Simulation summary

Task: estimate the DFT (PBEsol) result for Sb substituting for Ir (SbIr) in IrGe4 (space group P3121) (1 in every 6 substituted).
Answer: energy of substitution 3.2 eV

Task: estimate the AM05 result for a neutral H self-interstitial (H(i)) in FrNaH2 (space group P4/nmm) (calculated in a cell of 32 atoms) (remark: doubtful: the cell's symmetry or starting geometry may have kept it from a lower structure).
Answer: M_tot per cell 1 Bohr magnetons

Task: estimate the DFT (PBEsol) result for Ga2GeS (space group I-42d).
Answer: a 5.598 Å, cell length c 11.35 Å, mass per unit volume 4.560 g/cc, ⟨dNN⟩ 2.428 Å and average distance from S to its 4 nearest neighbors 2.449 Å

Task: estimate the DFT (PBEsol) result for the (100) Ag2B2SSe3 surface (space group C2) (t_film = 13.5 Å).
Answer: valence band maximum below the vacuum level 5.7 eV

Q: What does TM give for potassium tantalate (space group R-3)?
A: The calculated bandgap energy is 4.6 eV.
Experiment gives KTaO3 (Pm-3m) a band gap of 3.6 eV (powder, diffuse reflectance absorption spectroscopy).

Task: estimate the PBEsol+DMFT result for neutral H in an interstitial position (H(i)) in Y2MnSnO6 (space group R3) (calculated in a cell of 40 atoms).
Answer: largest long-lived d-shell local moment in the paramagnetic state 4.825 Bohr magnetons and largest instantaneous d-shell magnetic moment 4.844 Bohr magnetons

Task: estimate the r2SCAN meta-GGA result for Sn substituting for V in NaCaVO4 (space group Cmcm) (1 in 4).
Answer: energy of substitution 7.2 eV

Q: What does DFT (PBEsol) give for vanadium substituting for Zr (13-fold site) in Zr3AgZn2 (space group P4/mmm) (1 in every 12 substituted)?
A: The DOS within ~0.4 eV of EF is 0.909 states/eV per atom, the spin polarization ratio near the Fermi energy is -0.80 % and the largest single-site spin moment (m_max) is 1.636 Bohr magnetons.

Task: estimate the DFT-LDA result for a neutral Ti vacancy in a sheet of ZrTi2SnSe8 (24-atom cell).
Answer: valence band maximum below the vacuum level 6.0 eV

Task: estimate the rSCAN result for TiCrP (space group P-62m) (remark: doubtful: it includes the strain energy of another functional's geometry).
Answer: ΔEf -1.0 eV per atom

Task: estimate the rVV10 result for neutral Cu in an interstitial position (Cu(i)) in manganese(II) fluorosulfate (space group P-3) (vs. pure elements, 33 atoms/cell).
Answer: E_form 1.5 eV

Q: What does DFT-LDA give for neutral antisite Zn on the Ag sublattice (ZnAg) in AgZn5 (space group P-62m) (calculated in a cell of 36 atoms) (remark: doubtful)?
A: The DOS within ~0.4 eV of EF is 0.214 states/eV per atom.

Task: estimate the DFT (PBEsol) result for the (010) BeZnS2 surface (space group Cm) (t_film = 5.4 Å).
Answer: calculated minimum direct band gap 2.333 eV

Q: What does r2SCAN+rVV10 give for a neutral Al self-interstitial (Al(i)) in ordered In0.5Al0.5P (space group Aem2) (vs. pure elements, 32 atoms/cell) (remark: doubtful: it includes the strain energy of another functional's geometry)?
A: The E_form is 3.8 eV.

Q: What does r2SCAN meta-GGA give for the (001) InSn2 surface (space group I4/mmm) (t_film = 14.7 Å)?
A: The surface energy σ is 0.3 J m⁻².

Q: What does rev-vdW-DF2 give for P substituting for S (next to 2 Ca and 4 Sn) in CaSn3S4 (space group Cmmm) (1 in 16)?
A: The calculated electronic gap between occupied and empty levels is 0.000 eV.

Task: estimate the DFT-LDA result for tetragonal silver cadmium iodide (space group I-42m).
Answer: calculated bandgap energy 1.6 eV

Q: What does HSE06 hybrid DFT give for La substituting for Ca in CaV2O5 (space group Pmmn) (1 in 4) (remark: doubtful)?
A: The largest single-site spin moment (m_max) is 1.229 Bohr magnetons.

Q: What does HSE06 hybrid DFT give for YRuSi (space group P4/nmm)?
A: The DOS within ~0.2 eV of EF is 0.484 states/eV per atom.

Task: estimate the DFT (PBEsol) result for Ba2Ca2P2O (space group I4/mmm).
Answer: single-crystal elastic constant C44 23.81 GPa, highest phonon frequency at q = 0 for the cell used in the calculation 364.5 cm⁻¹, Poisson's ratio from the Hill-averaged bulk and shear moduli 0.234, longitudinal sound speed in the polycrystalline material 4.916 km/s, aggregate shear-wave velocity VS 2.898 km/s and elastic Debye temperature θD 327.2 K

Task: estimate the r2SCAN meta-GGA result for the (100) Nb3Ge2 surface (space group P4/mbm) (t_film = 3.4 Å).
Answer: work function 4.3 eV

Q: What does SevenNet-l3i5 (machine-learned potential) give for In2Ga3Al3N8 (space group R3m)?
A: The compression modulus is 222 GPa.

Task: estimate the SevenNet-l3i5 (machine-learned potential) result for Mg3PdIn (space group C2/m) (remark: without LO-TO splitting).
Answer: highest optical phonon frequency at Γ 254 cm⁻¹

Task: estimate the r2SCAN meta-GGA result for a neutral Mo vacancy (next to 8 Mo) in NbW2Mo5 (space group I4/mmm) (32-atom cell).
Answer: DOS within ~0.4 eV of EF 0.574 states/eV per atom

Task: estimate the PBEsol+DMFT result for Sc substituting for Mo in ZrMo2VS8 (space group Imm2) (1 in 4).
Answer: largest long-lived d-shell local moment in the paramagnetic state 0.826 Bohr magnetons and largest instantaneous d-shell magnetic moment 1.880 Bohr magnetons

Task: estimate the HSE06 hybrid DFT result for Sn substituting for Ti (SnTi) in NiAs-type titanium monoselenide (1 in every 18 substituted).
Answer: energy of substitution 4.2 eV

Task: estimate the HISS result for a 2D form of ZnPS3 (space group P-1) (1 ML).
Answer: valence band maximum below the vacuum level 7.5 eV

Q: What does DFT (PBEsol) give for Ga substituting for Ge (GaGe) in K2CdGeO4 (space group I-4) (1 in every 4 substituted)?
A: The M_tot per cell is 1 Bohr magnetons and the largest single-site spin moment (m_max) is 0.129 Bohr magnetons.

Q: What does HSE06 hybrid DFT give for S substituting for Te (STe) in a sheet of tungsten ditelluride (1 in every 24 substituted) (remark: doubtful)?
A: The valence band maximum below the vacuum level is 5.1 eV.

Task: estimate the DD-r2SCANH result for alpha-PbO2-type GeO2 (space group Pbcn).
Answer: median ħω of optical transitions 13.79 eV

Task: estimate the r2SCAN meta-GGA result for YbAg2Si2 (space group I4/mmm) (remark: doubtful).
Answer: a 4.172 Å and cell length c 10.64 Å

Q: What does r2SCAN meta-GGA give for a neutral In vacancy (site 3 of 3) in In3AlN3As (space group Pm) (32-atom cell, from the pure elements)?
A: The E_form is 1.8 eV.